Computed values

FKNb4O5 (P4/mmm) by DFT-r2SCAN -> volume per atom 13.2 Å³/atom [experimental value: volume = 13.15 Å³/atom (diffraction)]
Nb3P2 (Pnma) by DFT-r2SCAN -> volume per atom 15.9 Å³/atom
Al4Ni2ZnZr (I4/mmm) by DFT-r2SCAN -> volume per atom 14.4 Å³/atom
BiSnTi6 (Pm-3) by DFT-PBEsol -> volume per atom 17.6 Å³/atom
BaCd2Cl6 (P-31m) by DFT-r2SCAN -> volume per atom 29.7 Å³/atom
Au4MgPd4 (I4/mmm) by DFT-r2SCAN -> volume per atom 16.1 Å³/atom
AgCdInSe3 (Cm) by r2SCAN+rVV10 -> volume per atom 27.9 Å³/atom
B2CaMgO5 (P21/c) by DFT-r2SCAN -> volume per atom 10.2 Å³/atom [experimental value: volume = 10.32 Å³/atom (diffraction)]
Fe13Ge2 (P-1) by DFT-r2SCAN -> volume per atom 11.9 Å³/atom
ZrPdSn (P63/mmc) by r2SCANh -> volume per atom 19.2 Å³/atom [experimental value: ZrPdSn (F-43m): volume = 21.05 Å³/atom (diffraction)]
CrO6OsSr2 (R-3) by DFT-r2SCAN -> volume per atom 11.9 Å³/atom
AlHfNi (P-62m) by DFT-r2SCAN -> volume per atom 15.4 Å³/atom
FePt2Ti (I4/mmm) by DFT-r2SCAN -> volume per atom 14.4 Å³/atom
AlCuDy (P-62m) by DFT-r2SCAN -> volume per atom 18.8 Å³/atom
CoHfSn (P-62m) by DFT-r2SCAN -> volume per atom 17.2 Å³/atom
FeSO3·3H2O (P21/c) by r2SCAN+U+rVV10 -> volume per atom 8.9 Å³/atom